First-principles data

NaLi2SF (I4/mcm)
functional: HSE06 hybrid DFT
computed smallest direct band-gap energy Eg,dir: 4.90 eV

copper strontium tin selenide (Ama2)
functional: HSEsol
computed smallest direct band-gap energy Eg,dir: 1.53 eV
computed band-gap energy (incl. SOC): 1.46 eV
crystal density: 5.54 g/cm3
ΔE vs. competing phases: 2 meV/atom

KYZnTe3 (Cmcm)
functional: HSE06 hybrid DFT
computed smallest direct band-gap energy Eg,dir: 2.14 eV

germanium disulphide (I-42d)
functional: HSE06 hybrid DFT
computed smallest direct band-gap energy Eg,dir: 3.88 eV
crystal density: 3.07 g/cm3
observed: GeS2 (orthorhombic, Fdd2): density 2.942 g/cm³ (287 K)

NiSc2O4 (P4122)
functional: r2SCAN+U
computed smallest direct band-gap energy Eg,dir: 4.15 eV

Tl2SbF7 (P-1)
functional: HSE06 hybrid DFT
computed smallest direct band-gap energy Eg,dir: 4.58 eV

erbium(II) chloride (R3m)
functional: HSE06 hybrid DFT
remark: 4f levels left out
computed smallest direct band-gap energy Eg,dir: 1.39 eV

In2V3Cl8 (C2/m)
functional: HSE06 hybrid DFT
computed smallest direct band-gap energy Eg,dir: 2.65 eV

YSc2SbO7 (Cmcm)
functional: HSE06 hybrid DFT
computed smallest direct band-gap energy Eg,dir: 5.61 eV
computed band-gap energy (incl. SOC): 5.35 eV

Ca3As2S6 (P-1)
functional: HSE06 hybrid DFT
computed smallest direct band-gap energy Eg,dir: 2.79 eV

CuGe2N3 (Cmc2_1)
functional: HSE06 hybrid DFT
computed smallest direct band-gap energy Eg,dir: 1.70 eV
computed band-gap energy (incl. SOC): 1.48 eV

CsCuHfTe3 (Cmcm)
functional: HSE06 hybrid DFT
computed smallest direct band-gap energy Eg,dir: 0.32 eV
computed band-gap energy (incl. SOC): 0.12 eV

GaTiO3 (C2/m)
functional: r2SCAN meta-GGA
computed smallest direct band-gap energy Eg,dir: 0.29 eV
computed band-gap energy (incl. SOC): 0.13 eV

corundum-type Mg4Nb2O9
functional: HSE06 hybrid DFT
computed smallest direct band-gap energy Eg,dir: 5.27 eV

Ba4Al6O13 (R32)
functional: HSE06 hybrid DFT
computed smallest direct band-gap energy Eg,dir: 5.20 eV

aluminium nitride (Pm-3n)
functional: HSE06 hybrid DFT
computed smallest direct band-gap energy Eg,dir: 3.95 eV
observed: AlN (F-43m): smallest direct gap 5.93 eV (film, spectroscopic ellipsometry)

Cu2MgTiO4 (Pmn2_1)
functional: HSE06 hybrid DFT
computed smallest direct band-gap energy Eg,dir: 2.50 eV

calcium indium oxide (Fd-3m)
functional: HSE06 hybrid DFT
computed smallest direct band-gap energy Eg,dir: 3.57 eV
observed: CaIn2O4 (Pnma): band gap 3.2 eV (powder, approximate, RuO2-loaded photocatalyst)

LiZn2InO4 (I4/mmm)
functional: HSE06 hybrid DFT
computed smallest direct band-gap energy Eg,dir: 3.88 eV

YAgBr2Cl2 (Cmmm)
functional: HSEsol
computed smallest direct band-gap energy Eg,dir: 3.74 eV
crystal density: 4.11 g/cm3
ΔE vs. competing phases: 66 meV/atom

YBiSc2(BO3)4 (P1)
functional: HSE06 hybrid DFT
computed smallest direct band-gap energy Eg,dir: 5.52 eV
computed band-gap energy (incl. SOC): 4.55 eV

AgVMoTeO8 (P2_1/c)
functional: HSE06 hybrid DFT
computed smallest direct band-gap energy Eg,dir: 3.19 eV

Pb2ZrO6 (P21/c)
functional: HSE06 hybrid DFT
computed smallest direct band-gap energy Eg,dir: 1.54 eV
computed band-gap energy (incl. SOC): 1.57 eV

Ba3BiI3 (I4132)
functional: HSE06 hybrid DFT
computed smallest direct band-gap energy Eg,dir: 1.81 eV
computed band-gap energy (incl. SOC): 1.44 eV

Ba2YTaO6 (I4/m)
functional: HSE06 hybrid DFT
computed smallest direct band-gap energy Eg,dir: 5.08 eV
computed band-gap energy (incl. SOC): 5.02 eV
observed: Ba2YTaO6 (Fm-3m): band gap 4.6 eV (powder, diffuse reflectance)

orthorhombic inverse perovskite Sr3SiO
functional: HSE06 hybrid DFT
computed smallest direct band-gap energy Eg,dir: 0.77 eV
computed band-gap energy (incl. SOC): 0.76 eV
crystal density: 3.98 g/cm3
ΔE vs. competing phases: -13 meV/atom
observed: optical gap 0.84 eV (from a Tauc plot for a direct gap, at room temperature, by diffuse reflectance, on a pressed powder)

CuIn3Se5 (Pm)
functional: HSE06 hybrid DFT
computed smallest direct band-gap energy Eg,dir: 1.02 eV
computed band-gap energy (incl. SOC): 0.95 eV
observed: CuIn3Se5 (phase not stated): band gap 1.23 eV

Mn3Si2O(PO4)6 (P-31c)
functional: r2SCAN+U
computed smallest direct band-gap energy Eg,dir: 2.08 eV

Mg3Sc2Al8Te8S10 (R-3m)
functional: HSE06+D3
computed smallest direct band-gap energy Eg,dir: 3.15 eV
computed band-gap energy (incl. SOC): 2.69 eV
crystal density: 3.77 g/cm3
ΔE vs. competing phases: 47 meV/atom

BiO2 (Pbcn)
functional: r2SCAN meta-GGA
computed smallest direct band-gap energy Eg,dir: 1.70 eV
observed: BiO2 (monoclinic, C2/c): optical gap 2.0 eV (powder, UV-Vis diffuse reflectance)

Ca2AgGaTe4 (I-42m)
functional: HSE06 hybrid DFT
computed smallest direct band-gap energy Eg,dir: 2.23 eV
computed band-gap energy (incl. SOC): 1.94 eV

BeGa2O4 (R-3)
functional: HSE06 hybrid DFT
computed smallest direct band-gap energy Eg,dir: 4.99 eV
computed band-gap energy (incl. SOC): 4.99 eV
crystal density: 4.52 g/cm3
ΔE vs. competing phases: -3 meV/atom